First-principles data

Crystal, Space group, System, Method, Remark, Result, measured
rhombohedral ScInGaAlO6, R3, biaxially strained by +3% in the (0001) plane, GGA-PBE, -, a 5.373 Å; cell parameter along the c axis 13.46 Å; mass per unit volume 5.219 g/cm3; average nearest-neighbor distance 1.997 Å; minimum first-shell coordination distance d_min of Sc 2.127 Å; largest Sc–ligand distance in the first coordination shell 2.208 Å, -
trirutile zinc tantalate, -, uniaxial strain ∥ [110]: -2.4%, PBE0@PBE, -, calculated Eg 5.34 eV, unstrained ZnTa2O6 (Pbcn): band gap 4.36 eV
WC-type niobium mononitride, -, under +2.4% shear between [1-100] and [11-20], PET-OMat-S (machine-learned potential), -, strain energy Es 3.743 meV atom⁻¹; τ 4.619 GPa, -
orthorhombic CrTiZrN3, Imm2, "under biaxial strain of +2% in the (001) plane, other dimensions fixed", GGA-PBE, -, net magnetic moment μ 0.38 Bohr magnetons per atom, -
ScAsO4, I-4, on the lattice of ScPO4, PBE0, -, calculated lowest direct bandgap 7.202 eV, -
Cu2CdSnO4, C2/m, -2.4% biaxial strain in the (100) plane, GLLB-SC, -, calculated lowest direct bandgap 1.578 eV, -
diamond cubic tin, -, -, GGA-PBE, -, bulk elastic modulus 37 GPa, bulk modulus 43 GPa (diamond cubic (alpha))
tetragonal Cs3ZnCl5, I4/mcm, uniaxial strain ∥ [100]: +1%, GGA-PBEsol, doubtful, harmonic mean of the directional hole effective masses 2.165 m0, -
trigonal Hg3SeTe2, P3m1, -, Stillinger-Weber (force field), -, cell volume per atom 31.8 Å³ per atom, -
rhombohedral Zn5Sn, R32, -, GGA-PBE, -, mass per unit volume 6.600 g/cm3; average nearest-neighbor distance 2.675 Å; a 4.605 Å; cell parameter along the c axis 18.32 Å; mean bond length between the Zn site and its 12 nearest neighbours 3.030 Å, -
cubic Ba2NiMoSe6, Fm-3m, -, GGA-PBEsol, doubtful, maximum site-projected spin moment 0.784 Bohr magnetons, -
trigonal Al6PAs5, P3m1, -, MACE-MPA-0 (machine-learned potential), -, bulk elastic modulus 86 GPa, -
tetragonal Th2In, I4/mcm, -, r2SCAN+D3(BJ)-ATM, -, cell volume per atom 30.4 Å³ per atom, -
tetragonal BaCaIr2O6, P4/mmm, at a pressure of 3 GPa, r²SCAN, -, average DOS within approximately ±0.2 eV of the Fermi level 0.512 states/eV per atom, -
tetragonal Al5Sb4As, I-4, -, GGA-PBE, doubtful, CBM effective mass 0.08 m0, -
monoclinic Ag3In3BiSb, Pm, -, r²SCAN, -, E_f 0.05 eV/atom, -